Simulation summary

When unstrained K2ThCu2S4 (C2/m) is measured, the band gap is 2.17 eV (optical measurement). When monoclinic K₂ThCu₂S₄ (C2/m) ((100) plane strained biaxially by +0.5%) is calculated with DFT-HSE06, the calculated band gap is 2.00 eV.
When Ta4Al (I4/m) is calculated with WC, the calculated band gap is 0.00 eV.
As measured, HgS (F-43m) has an optical gap of 0.54 eV (film, absorption edge from transmission and reflection). When zinc-blende HgS ((001) plane strained biaxially by +2%) is calculated with DFT-r2SCAN, the calculated band gap is 0.00 eV.
Measurements on SrAl2O4 (P21) at ambient pressure find a band gap of 6.5 eV. When SrAl2O4 (Pnma) (at 2.5 GPa) is calculated with DD-r2SCANH, the calculated band gap is 7.82 eV.
We ran DFT-HSE06 on AgZrPd2 (P4/mmm) and found that its calculated band gap is 0.00 eV.
When ClF (P21/c) is calculated with DFT (LDA) (remark: doubtful: it relaxed to a cell whose proportions differ from the given one's by over 8%), the calculated band gap is 1.54 eV.
When trigonal Zr₃SSe₅ (P3m1) (lattice fixed to that of Sn₃SSe₅) is calculated with HSE06+D3(BJ), the calculated band gap is 1.11 eV.
When tetragonal HfTiNbSn (P4mm) is calculated with DFT (LDA), the calculated band gap is 0.00 eV.